{"formula": "Co7Zr4Ge6", "sg": "Im-3m, cubic", "xc": "GGA-PBEsol", "volume [Å3/atom]": 13.9}
{"formula": "ordered Cd0.5Zn0.5Se", "sg": "P3m1, trigonal", "xc": "rSCAN", "volume [Å3/atom]": 25.7}
{"formula": "RuMoN2", "sg": "R-3m", "case": "at 6 GPa", "xc": "r²SCAN", "volume [Å3/atom]": 9.7}
{"formula": "Al2SbF", "sg": "P-6m2, hexagonal", "xc": "rev-vdW-DF2", "volume [Å3/atom]": 19.8}
{"formula": "layered alpha-AlLiO2", "case": "-0.75% biaxial strain in the (0001) plane", "xc": "MACE-MPA-0 (machine-learned potential)", "volume [Å3/atom]": 8.2, "expt.": "unstrained AlLiO2 (P41212): volume = 10.43 Å³/atom (345 K, diffraction)"}
{"formula": "Ta", "sg": "Fm-3m, cubic", "xc": "rSCAN", "volume [Å3/atom]": 18.6, "expt.": "Ta (P-421m): volume = 18.44 Å³/atom (295 K, diffraction)"}
{"formula": "VTiO4", "sg": "I-4m2, tetragonal", "xc": "GGA-PBE", "volume [Å3/atom]": 11.4}
{"formula": "W3Ta3C5", "sg": "Cm, monoclinic", "xc": "GGA-PBEsol", "volume [Å3/atom]": 11.3}
{"formula": "ScB4As5", "sg": "R3m, rhombohedral", "xc": "GFN1-xTB (tight binding)", "volume [Å3/atom]": 13.4}
{"formula": "RuBC", "sg": "P-6m2", "xc": "MACE-MPA-0 (machine-learned potential)", "remark": "doubtful: it relaxed to a cell whose proportions differ from the given one's by over 8%", "volume [Å3/atom]": 8.5}
{"formula": "Mo3TaS6Se2", "sg": "Pm, monoclinic", "case": "+2% biaxial strain in the (001) plane", "xc": "GFN1-xTB (tight binding)", "volume [Å3/atom]": 18.5}
{"formula": "GaK2BO4", "sg": "F-43m, cubic", "xc": "PET-MAD-S 1.6 (machine-learned potential)", "volume [Å3/atom]": 13.4}
{"formula": "Sn2Ag3Li3", "sg": "Pmm2, orthorhombic", "case": "+1% biaxial strain in the (001) plane", "xc": "PET-OMAD-S (machine-learned potential)", "volume [Å3/atom]": 17.5}
{"formula": "ordered Sn0.25Ge0.375Si0.375", "sg": "Cm, monoclinic", "case": "+1.6% uniaxial strain along [001]", "xc": "MACE-MPA-0 (machine-learned potential)", "volume [Å3/atom]": 25.0}
{"formula": "Rh4VScLi2", "sg": "R-3m, rhombohedral", "xc": "PET-OMat-S (machine-learned potential)", "volume [Å3/atom]": 13.9}
{"formula": "Ga3PAsSb", "sg": "P3m1, trigonal", "case": "+0.75% biaxial strain in the (0001) plane", "xc": "PET-OMat-S (machine-learned potential)", "volume [Å3/atom]": 25.1}
{"formula": "GaInO3", "sg": "I4/mcm, tetragonal", "case": "at 9 GPa", "xc": "GGA-PBEsol", "volume [Å3/atom]": 10.3, "expt.": "GaInO3 (P63/mmc) at ambient pressure: volume = 11.42 Å³/atom (diffraction)"}
{"formula": "FeHfGe", "sg": "P-62m, hexagonal", "xc": "PET-MAD-S 1.6 (machine-learned potential)", "volume [Å3/atom]": 14.9}
{"formula": "RuO2", "sg": "P42/mnm, tetragonal", "case": "-1% uniaxial strain along [001]", "xc": "PW91", "volume [Å3/atom]": 10.6, "expt.": "unstrained RuO2 (P42/mnm): volume = 10.46 Å³/atom (diffraction)"}
{"formula": "t-ZrO2", "xc": "r²SCAN", "volume [Å3/atom]": 11.3, "expt.": "volume = 11.13 Å³/atom (diffraction)"}
{"formula": "MnCdS2", "sg": "Cm, monoclinic", "case": "-0.8% uniaxial strain along [010]", "xc": "GGA-PBEsol", "volume [Å3/atom]": 22.3}
{"formula": "VHf2C3", "sg": "C2/m, monoclinic", "xc": "GGA-PBE", "volume [Å3/atom]": 11.3}
{"formula": "Ta2SrBaO6", "sg": "P4/mmm, tetragonal", "xc": "r²SCAN", "volume [Å3/atom]": 13.4}
{"formula": "SnPtInLi", "sg": "F-43m, cubic", "xc": "PET-MAD-S 1.6 (machine-learned potential)", "volume [Å3/atom]": 18.0}